SOGGA11 gives ZnN4H8Cl2 (#12) (remark: doubtful: it relaxed to a cell whose proportions differ from the given one's by over 8%) a median photon energy hν for optical transitions of 10.55 eV. r2SCAN gives Sn2AuCo (#164) a crystallographic density Dx of 10.62 g/cm3, a mean distance to the closest neighbouring atom of 2.618 angstrom, an a of 4.090 angstrom, a unit-cell parameter c of 5.328 angstrom and an average Au-site bond length (8 nearest neighbors) of 2.792 angstrom. PBEsol gives AgNi2S4 (#10) (at a pressure of 3 GPa) a volume per atom of 16.0 Å^3/atom. BEEF-vdW gives 1T'-TaTe2 (at a pressure of 6 GPa) a volume per atom of 24.7 Å^3/atom. In the lab, TaTe2 (C2/m) at ambient pressure shows a volume of 26.32 Å³/atom (diffraction). DD-RSH-CAM gives Na2CsAsO4 (#121) a calculated direct band gap of 7.566 eV. r2SCAN predicts that Sn4Pd (#68) (uniaxial strain ε = +3% along [100]) has a density of states within about 0.2 eV of the Fermi energy of 0.373 states/eV per atom and an applied uniaxial stress (σ > 0 for tension) of 2.169 GPa. PET-OMat-S (machine-learned potential) predicts that TiIrCu4 (F-43m) (-1.2% biaxial strain in the (001) plane) has a volume per atom of 12.6 Å^3/atom. SG4 gives La2Cu2Au3 (C2/m) a volume per atom of 20.1 Å^3/atom. LDA gives MnCr2 (#12) ((010) plane strained biaxially by +3%) a density of states within about 0.2 eV of the Fermi energy of 1.400 states/eV per atom. HSE06 predicts that Rh2YGeP (#107) (remark: without LO-TO splitting) has a highest Γ-point phonon frequency of 409 cm-1. EAM (force field) predicts that orthorhombic Ni3Ta ([100] axis strained by +2%, remaining dimensions unchanged) has an E(ε) − E(0) of 4.776 meV per atom and an applied uniaxial stress (σ > 0 for tension) of 6.384 GPa. HSE06 gives Cs2FeBrF6 (I4/mmm) (spins alternating (001) planes) a magnetic moment of 0.00 μB/atom. WC gives AlRu3Ni4 (#47) (under biaxial strain of +1.5% in the (001) plane, other dimensions fixed) a density of states within about 0.2 eV of the Fermi energy of 1.244 states/eV per atom. HSE06 predicts that MgGaAlSe2STe (P1) has an electron band mass of 0.24 m_e. LDA predicts that Ni4MnSc (#216) (remark: doubtful: it includes the strain energy of another functional's geometry) has a heat of formation of -0.23 eV atom⁻¹. HSE06+D3 predicts that C28H10F8Se4 (P21/c) (on the lattice of C28H10F8S4) has a calculated direct band gap of 2.256 eV and a directionally averaged hole effective mass (harmonic mean) of 1.780 m_e. HSE06 gives Ga6InP7 (#119) ((110) plane strained biaxially by -1%) a perpendicular strain ε⊥ along the (110) normal of 0.903 %. MVS predicts that C2H6Se6 (P21/c) has a calculated energy band gap of 0.64 eV. rev-vdW-DF2 gives ScGaB6N8 (#25) (at a pressure of 1 GPa) a volume per atom of 9.7 Å^3/atom. r2SCAN gives Pb2SiGe2 (Cm) an a of 22.67 angstrom, a lattice constant b of 4.231 angstrom, a unit-cell parameter c of 6.216 angstrom, a crystallographic density Dx of 6.791 g/cm3, a mean distance to the closest neighbouring atom of 2.541 angstrom and an angle β between the conventional lattice vectors a and c of 105.4 deg. PBEsol+DMFT predicts that AgTiB (#164) has a calculated energy band gap of 0.00 eV. rVV10 gives Ti2Mo2S3Te5 (#156) a volume per atom of 24.0 Å^3/atom. WC predicts that WYAs3 (#11) has a calculated energy band gap of 0.00 eV. PBEsol predicts that TaNi7 (P-6m2) has a volume per atom of 11.2 Å^3/atom. SG4 gives Sr3Sc2O6 (I4/mmm) a static relative permittivity of 28.8. AM05 predicts that RuLa3Mg (#221) has a calculated energy band gap of 0.00 eV. GFN1-xTB (tight binding) gives Ti4C3Bi (R-3m) a volume per atom of 12.3 Å^3/atom. r2SCAN predicts that TaHfScO6 (#163) has a crystallographic density Dx of 7.644 g/cm3, a mean distance to the closest neighbouring atom of 2.022 angstrom, an a of 5.267 angstrom, a unit-cell parameter c of 9.050 angstrom and an average Hf-site bond length (6 nearest neighbors) of 2.072 angstrom. PBEsol predicts that CdInBr3 (Pnma) has a heat of formation of -0.89 eV atom⁻¹. optB88-vdW predicts that Ti2TaSe6 (#12) (under biaxial strain of -3.6% in the (001) plane, other dimensions fixed) has a density of states within about 0.2 eV of the Fermi energy of 0.410 states/eV per atom. r2SCAN gives Al2Ga3P2Sb3 (#119) (applied [110]–[001] shear of +3%) an E(ε) − E(0) of 3.493 meV per atom and a shear stress component of 1.477 GPa. r2SCAN predicts that Pb2Hg2STe3 (C2/m) has a crystallographic density Dx of 8.349 g/cm3, a mean distance to the closest neighbouring atom of 2.829 angstrom, an a of 15.19 angstrom, a lattice constant b of 4.513 angstrom, a unit-cell parameter c of 7.408 angstrom and an angle β between the conventional lattice vectors a and c of 105.4 deg.